DFT results

* SiH3(OH) (space group Cc): HSE calculated minimum direct energy gap 6.79 eV
* NbBi2 (space group C2/m): r²SCAN net magnetization 0.00 μB per atom
* Cs2KRhF6 (space group Fm-3m): r²SCAN ρ_calc 4.66 g/cm3, energy relative to competing phases -47 meV/atom, crystal binding energy relative to isolated atoms 3.96 eV per atom [expt.: density = 4.59 g/cm³ (elpasolite, powder)]
* CdZn6Al (space group P-6m2): r²SCAN bulk modulus B_0 78 GPa
* LaVOS2 (space group Pnma): r²SCAN (remark: the magnetic order is undecided) maximum on-site magnetic moment 1.44 μ_B, magnetization 0.26 T, energy change from FM to the most stable non-FM ordering 2 meV per magnetic atom
* VBO4 (space group I-4): r²SCAN+rVV10 ρ_calc 2.63 g/cm3, energy relative to competing phases 31 meV/atom, crystal binding energy relative to isolated atoms 6.27 eV per atom
* RuB2 (space group Pnma): HSE calculated VBM–CBM gap 0.70 eV [expt.: RuB2 (orthorhombic layered, puckered boron honeycomb, Pmmn): band gap = 0 eV (metallic, no gap)]
* KNa2Zn3Sb3 (space group R32): HSEsol calculated VBM–CBM gap 0.87 eV
* Mn6FeOsIr2 (space group I41md): r²SCAN atomic volume 13.6 Å^3/atom
* Hf3Ta2Ge3C (space group P63/mcm): r²SCAN ρ_calc 12.97 g/cm3, energy relative to competing phases -61 meV/atom, crystal binding energy relative to isolated atoms 6.84 eV per atom, total DOS at the Fermi energy 0.11 per eV per atom
* CsAg2Sb2 (space group P4/mmm): r²SCAN ρ_calc 6.21 g/cm3, energy relative to competing phases 43 meV/atom, crystal binding energy relative to isolated atoms 2.54 eV per atom, total DOS at the Fermi energy 0.24 per eV per atom
* MgAgAu (space group P63/mmc): r²SCAN net magnetization 0.00 μB per atom
* CsMnFeF6 (space group P41): HSE E_g^HSE06 1.59 eV
* CsMgNpS3 (space group Cmcm): r²SCAN ρ_calc 4.50 g/cm3, crystal binding energy relative to isolated atoms 4.44 eV per atom
* perovskite HgMnO3: r²SCAN+U calculated minimum direct energy gap 0.51 eV
* NaAuSn (space group Pnma): r²SCAN ρ_calc 8.04 g/cm3, energy relative to competing phases -47 meV/atom, crystal binding energy relative to isolated atoms 2.97 eV per atom, total DOS at the Fermi energy 0.23 per eV per atom
* CaPb2IrO6 (space group P21/c): r²SCAN ρ_calc 8.84 g/cm3, crystal binding energy relative to isolated atoms 4.71 eV per atom, total DOS at the Fermi energy 0.037 per eV per atom
* spinel MgRh2O4: r²SCAN+rVV10 net magnetization 0.00 μB per atom
* LaNiGa (space group P-62m): r²SCAN shear modulus G 31 GPa, E-modulus 83 GPa
* HfSnS3 (space group Pnma): r²SCAN+rVV10 ΔH_f -1.30 eV per atom
* SrMnN2 (space group R-3m): r²SCAN atomic volume 12.1 Å^3/atom
* CrH (space group P63/mmc): r²SCAN bulk modulus B_0 84 GPa [expt.: bulk modulus = 248 GPa (298 K, DAC XRD compression)]
* NiTaO4 (space group P2): r²SCAN atomic volume 10.3 Å^3/atom
* BiF5 (space group Immm): r²SCAN+D4 atomic volume 18.6 Å^3/atom [expt.: BiF5 (I4/m): volume = 15.26 Å³/atom (diffraction)]
* LaIr3Si2 (space group Imma), NSP calculation: r²SCAN shear modulus G 109 GPa, E-modulus 279 GPa
* HoTa3WC5 (space group R3m), NSP calculation: GGA-PBE shear modulus G 189 GPa, E-modulus 463 GPa
* Lu2Co7Pd5 (space group I4/mmm): r²SCAN (remark: the magnetic order is undecided) maximum on-site magnetic moment 2.11 μ_B, magnetization 0.79 T, abs(P(E_F)) 62 %, energy change from FM to the most stable non-FM ordering 0.3 meV per magnetic atom
* YAl4C4 (space group P-3m1): r²SCAN shear modulus G 97 GPa, E-modulus 243 GPa
* Sc3Pt4In (space group R-3m): r²SCAN shear modulus G 31 GPa, E-modulus 88 GPa
* K2CrP2 (space group Ibam): r²SCAN+rVV10 maximum on-site magnetic moment 1.80 μ_B, magnetization 0.00 T, energy change from FM to the most stable non-FM ordering -40 meV per magnetic atom
* Fe3Ir4Al (space group P-3m1): r²SCAN atomic volume 13.4 Å^3/atom
* MnP-type FeS (space group Pnma): r²SCAN ΔH_f -0.48 eV per atom [expt.: FeS (phase not stated): formation enthalpy = -22.8 kcal/mol (298 K)]